bunsenite (nickel monoxide) by EV93 (remark: doubtful) -> density of states within about 0.4 eV of the Fermi level 0.294 states/eV per atom, largest spin moment on one atom 1.606 μB; vs measured: ordered moment 1.9 μB (rhombohedrally distorted rocksalt, antiferromagnetic, for Ni, 7.7 K, neutron powder diffraction)
cubic HfC12 in Fm-3m, using the HfB12 cell parameters by WC+SOC -> density of states within about 0.4 eV of the Fermi level 0.453 states/eV per atom
rhombohedral Zn2SbTi3O8 in R-3m, +2% (10-10) biaxial strain, out-of-plane dimension fixed by r²SCAN+SOC -> density of states within about 0.4 eV of the Fermi level 0.385 states/eV per atom
orthorhombic iron distannide (FeSn2) in Fddd, ferromagnetic (001) sheets with alternating magnetization by DFT (r2SCAN) -> density of states within about 0.4 eV of the Fermi level 0.527 states/eV per atom, largest spin moment on one atom 2.296 μB; vs measured: FeSn2 (I4/mcm): ordered moment 1.7 μB (for Fe, at 5 K)
C12H8Br2AgN4 in P-1 by r²SCAN+D3(BJ) (remark: doubtful: a missing or small moment may come from starting with too little spin, or none) -> density of states within about 0.4 eV of the Fermi level 0.104 states/eV per atom
monoclinic La4FeCuCo2Ge8 in Cm, -4.5% (001) biaxial strain, out-of-plane dimension fixed by r²SCAN+SOC -> density of states within about 0.4 eV of the Fermi level 0.467 states/eV per atom
tetragonal Fe8Li3ZnGe4 in I4/mmm by GAM -> density of states within about 0.4 eV of the Fermi level 0.873 states/eV per atom, spin polarisation near the Fermi level -62.58 %, largest spin moment on one atom 2.775 μB
monoclinic CdFe3N4 in Pc by vdW-DF-cx -> density of states within about 0.4 eV of the Fermi level 0.653 states/eV per atom